Calculated properties

Task: estimate the r²SCAN+rVV10 result for trigonal GeSi₁₀C (P3m1) (ε_biax = +0.75% in the (11-20) plane).
Answer: volume per atom 19 A^3/atom

Task: estimate the PET-OMat-S (machine-learned potential) result for NaAlH4 (Cmcm).
Answer: volume per atom 13 A^3/atom
Experiment gives NaAlH4 (I41/a) a volume of 11.92 Å³/atom (diffraction).